Simulation summary

With DFT (PBEsol), we obtain for Cs2ZrI3Cl3 in Fmm2, #42 a ΔEf of -1.77 eV per atom.
Calculations on C2H2N2S in Pnma, #62 (at a pressure of 2 GPa) with HLE16 yield a calculated bandgap energy of 2.39 eV.
With GLLB-SC, we obtain for LiAg2TaSe4 in I-4, #82 (-3% uniaxial strain parallel to [100]) (remark: doubtful) a hole eff. mass (directional harmonic avg.) of 0.976 mₑ.
Calculations on Fe6BGe2 in P-62m, #189 with DFT (PBEsol) yield a mean atomic volume of 11.0 Å3/atom.
Calculations on Au2CdZn in P4/mmm, #123 (P4/mmm starting geometry) with DFT (r2SCAN) yield a D(E) averaged from about 0.2 eV below to about 0.2 eV above EF of 0.227 states/eV per atom and an average vF of 13.47 10⁵ m/s.
Calculations on Ta3Pb in I-42m, #121 with r2SCAN+SOC yield a calculated bandgap energy of 0.00 eV. Experimentally, Ta3Pb (Pm-3n) has a band gap of 0 eV (a metal, no gap).
Calculations on Sr3SnH2 in Cmcm, #63 with PET-OMat-S (machine-learned potential) yield a mean atomic volume of 27.2 Å3/atom.
With DFT (r2SCAN), we obtain for Ag3NO3Se in R3c, #161 (+0.5% uniaxial strain parallel to [1-100]) a lattice parameter a of 8.482 Å, a unit-cell edge length c of 11.55 Å, a density of 6.460 g cm⁻³, an average distance from each atom to its closest neighbor of 1.866 Å, a shortest Ag nearest-neighbour distance of 2.150 Å and a maximum distance from Ag to its first-shell neighbors of 2.182 Å. Measurements on unstrained Ag3NO3Se (R3c) find a = 8.462, c = 11.372 Å (crystal structure determination).
Calculations on CaPb4S5 in I4/m with DFT (r2SCAN) yield a hole eff. mass (directional harmonic avg.) of 0.363 mₑ and a median optical transition energy of 3.744 eV.
Calculations on Au6InSn in Cmmm, #65 with PET-OMat-S (machine-learned potential) yield a mean atomic volume of 19.8 Å3/atom.
With PET-OMat-S (machine-learned potential), we obtain for CdIrNiGa in F-43m, #216 a ΔEf of -0.05 eV per atom.
With DFT (LDA), we obtain for UPb in P4/mmm, #123 a D(E) averaged from about 0.2 eV below to about 0.2 eV above EF of 2.993 states/eV per atom, an average vF of 1.606 10⁵ m/s, a near-EF spin polarization of 60.82 % and a maximum local spin moment of 2.126 μ_B.
Calculations on MgPb3Se2Te2 in R3m, #160 with r2SCAN+rVV10 (remark: doubtful: it includes the strain energy of another functional's geometry) yield a ΔEf of -0.72 eV per atom.
Calculations on Al4Si3GeO14 in R-3m, #166 with hybrid DFT (HSE06) yield a mean atomic volume of 8.6 Å3/atom.
Calculations on La3Au2Pb4 in C2/m, #12 with hybrid DFT (HSE06) yield a ΔEf of -0.68 eV per atom.
With PBEsol+D3, we obtain for InGa7Se7S in P3m1, #156 (at a pressure of 1.5 GPa) a calculated bandgap energy of 0.79 eV.
With DFT (PBEsol), we obtain for rock-salt potassium bromide (-1.5% uniaxial strain parallel to [111]) a frequency of the lowest Γ-point optical mode (negative values denote imaginary frequencies) of 112.2 cm⁻¹, an average ε∞ of 2.621, a n∞ (orientational average) of 1.619 and a refractive index difference ne − no of -0.002. Measurements on unstrained KBr (Fm-3m) find an electronic permittivity of 2.34 and a refractive index of 1.53 (infrared).
With PET-MAD-S 1.6 (machine-learned potential), we obtain for IrCu5 in R32 (-2.25% biaxial strain in the (10-10) plane) a mean atomic volume of 11.8 Å3/atom.
With DFT (LDA), we obtain for LuAgSi in P-62m (remark: doubtful: it includes the strain energy of another functional's geometry) a ΔEf of -0.62 eV per atom.
With AM05, we obtain for Li2BaSnSTeSe2 in Cm, #8 a hole eff. mass (directional harmonic avg.) of 0.736 mₑ.
With hybrid DFT (HSE06), we obtain for CaZn2O3 in Immm, #71 (constrained to the SrZn2O3 lattice) a calculated minimum vertical band gap of 3.401 eV, a hole eff. mass (directional harmonic avg.) of 1.096 mₑ, a modulus of rigidity (Hill average) of 38.14 GPa, a Hill-averaged Young's modulus of 101.8 GPa, a Poisson's ratio (Hill) of 0.335 and a longitudinal wave velocity of the polycrystalline aggregate of 5.598 km/s.
With SCAN+rVV10, we obtain for hexagonal close-packed rhodium metal (remark: doubtful) an average vF of 4.061 10⁵ m/s.
With DFT (PBEsol), we obtain for CuBiO2 in P2_1/m, #11 a frequency of the lowest Γ-point optical mode (negative values denote imaginary frequencies) of 65.29 cm⁻¹.
Calculations on SnV2S5Te in P3m1, #156 ((0001)-plane biaxial strain: +1%) with DFT (r2SCAN) yield a D(E) averaged from about 0.2 eV below to about 0.2 eV above EF of 0.156 states/eV per atom, a near-EF spin polarization of 79.47 % and a maximum local spin moment of 1.294 μ_B.